anatase-type ZrO<sub>2</sub> by HSE06 hybrid DFT => energy of formation -3.58 eV per atom [experimental value: ZrO2 (phase not stated): formation enthalpy = -1101.3 kJ/mol, or -3.8047 eV/atom (298 K)]
elpasolite Cs<sub>2</sub>NaBiCl<sub>6</sub> by perturbation theory (r2SCAN) => electronic permittivity, as AMSET was given it 2.9
Zn<sub>2</sub>HfO<sub>4</sub> [P4<sub>1</sub>22] by HSE06 hybrid DFT (remark: without LO-TO splitting) => top optical phonon 692 cm⁻¹
FeAl6 [Cmcm] by r2SCAN meta-GGA => plasma energy in r2SCAN 3.25 eV, resistivity at 300 K of a square wire 8 nm wide in r2SCAN 43.8 μΩ cm, phonon-limited resistivity at 77 K by Ziman's formula in r2SCAN 4.51 μΩ cm, Drude lifetime of the electrons at 300 K in r2SCAN 11.3 fs, rise of the phonon-limited resistivity with temperature at 300 K in r2SCAN 0.397 % per K, ratio of the highest to the lowest resistivity by direction in r2SCAN 4.42
In<sub>3</sub>Se<sub>2</sub>S<sub>2</sub> [C2/m] by anisotropic Eliashberg theory in r2SCAN => superconducting temperature by anisotropic Eliashberg theory in r2SCAN, with any correction for spin-orbit coupling 3.0 K
ScSeBr [Pmmn] by r2SCAN+rVV10 => bulk modulus 29 GPa
MgZr<sub>3</sub>Tc<sub>2</sub> [P4/mmm] by r2SCAN meta-GGA => volume 19.5 Å³ per atom
Y2Ni2Sn [Immm], (001) surface, no spin by r2SCAN+rVV10 => surface energy 1.45 J/m²
Al4SiC4 [Pnma], temperature: 900, bands: hse06, carriers: holes, doping: 19 by perturbation theory (r2SCAN) => electronic permittivity, as AMSET was given it 7.1
TbScO3 [Pnma] by r2SCAN meta-GGA => volume 12.3 Å³ per atom [experimental value: volume = 12.39 Å³/atom (diffraction)]
Ba2ScO4 [I4/mmm] by r2SCAN meta-GGA (remark: the magnetic order is undecided) => largest atomic moment 0.29 μB, magnetisation 0.10 T, size of the spin polarisation at Fermi level 100 %, lead of parallel spins over the best other order 5 meV per magnetic atom
BaCa3SiN4 [I41/a] by HSE06 hybrid DFT => computed least direct gap 2.69 eV, computed band gap with spin-orbit coupling 2.38 eV, density 3.85 g/cm³, energy above competing phases 32 meV/atom
NbW [Cmmm] by r2SCAN meta-GGA => width of the hyperbolic range of photon energy 0.00 eV, chroma C* 2, lightness L* 80.7, redness a* 1, yellowness b* 2, least plasma energy over polarisations 8.03 eV
Ca<sub>5</sub>CuSi<sub>3</sub> [P6<sub>3</sub>/mcm] by r2SCAN meta-GGA => energy of formation -0.28 eV per atom
RbCaSb [P4/nmm] by G0W0@r2SCAN (with r2SCAN's spin-orbit coupling added) => computed least direct gap by G0W0 with spin-orbit coupling 2.73 eV, computed excess of the least direct gap over the band gap by G0W0 with spin-orbit coupling 0.05 eV
MgHfB<sub>4</sub> [P6/mmm] by r2SCAN meta-GGA => resistivity at 300 K 7.3 μΩ cm
Ce<sub>3</sub>GeO<sub>8</sub> [I-42m] by r2SCAN meta-GGA => volume 13.1 Å³ per atom
TmAgW<sub>2</sub>O<sub>8</sub> [I-4] by r2SCAN meta-GGA => density 8.48 g/cm³, energy above competing phases 30 meV/atom
Y<sub>3</sub>P<sub>2</sub>Se [P-3m1] by r2SCAN meta-GGA => volume 23.3 Å³ per atom
microcline (KAlSi<sub>3</sub>O<sub>8</sub>) by Slack's formula on r2SCAN's elastic constants => lattice thermal conductivity at 300 K by Slack's formula 1.9 W/(m K) [experimental value: thermal conductivity = 2.42 W/(m K) (microcline, 295 K)]
NaGe<sub>3</sub>SbTe<sub>5</sub> [R3m] by r2SCAN+rVV10 => volume 28.5 Å³ per atom
ordered Mg<sub>0.5</sub>Zn<sub>0.5</sub>S [Pna2<sub>1</sub>] by an independent-particle absorption spectrum (r2SCAN, shifted to HSE06's gap) => computed height of the onset of absorption above the band gap 0.03 eV, birefringence at 589 nm 0.013, refractive index at 589 nm 2.19
BaSnGe3O9 [P-6c2] by r2SCANh (remark: without LO-TO splitting) => top optical phonon 935 cm⁻¹ [experimental value: highest zone-centre phonon = 904 cm⁻¹ (powder, Raman)]
wurtzite AlN [P63mc] by first-order quasi-harmonic phonons in HSE06 (with r2SCAN's k-mesh correction) => volume at 300 K with vibrations by HSE06 10.46 Å³ per atom, share of the positive part of the expansion at 300 K that modes with a negative Grüneisen parameter cancel, by HSE06 3 % [experimental value: volume = 10.43 Å³/atom (diffraction)]